First-principles data

When ScBi2GaO6 in No. 146 is calculated with GGA-PBEsol, the average volume per atom is 13 Å³ per atom.
When B2 WMo in Pm-3m (-0.75% biaxial strain in the (001) plane) is calculated with PBE+rVV10L, the average volume per atom is 16 Å³ per atom.
We ran GGA-PBEsol on In3AlGaN5 in No. 8 and found that its average volume per atom is 13 Å³ per atom.
When Sc2Ti2S7 in C2/m is calculated with vdW-DF2, the average volume per atom is 25 Å³ per atom.
We ran GGA-PBEsol on Heusler AuAgZn2 and found that its average volume per atom is 15 Å³ per atom. Experimentally, it has a volume of 15.60 Å³/atom (diffraction).
We ran MACE-MPA-0+D3(BJ) (machine-learned potential) on CdSnZn2O4 in No. 44 (external pressure of 5 GPa) and found that its average volume per atom is 14 Å³ per atom.
We ran SevenNet-0 (machine-learned potential) on cubic SrMoO3 in Pm-3m and found that its average volume per atom is 14 Å³ per atom.
We ran GGA-PBE on alpha-gallium(III) oxide (-1.5% (11-20) biaxial strain) and found that its average volume per atom is 10 Å³ per atom. Experiment gives unstrained Ga2O3 (C2/m) a volume of 10.44 Å³/atom (273 K, diffraction).
When fluorite CdF2 in Fm-3m (-3.6% biaxial strain in the (001) plane) is calculated with r²SCAN+D4, the average volume per atom is 12 Å³ per atom. Experiment gives unstrained CdF2 (Fm-3m) a volume of 13.03 Å³/atom (diffraction).
When Gd2CoC4 in No. 72 is calculated with PBE+U, the average volume per atom is 13 Å³ per atom.
We ran PET-OMAD-S (machine-learned potential) on Li4Rh2HgSi in No. 160 and found that its average volume per atom is 13 Å³ per atom.
We ran MACE-MPA-0 (machine-learned potential) on BaPb2Zr3O9 in No. 38 and found that its average volume per atom is 15 Å³ per atom.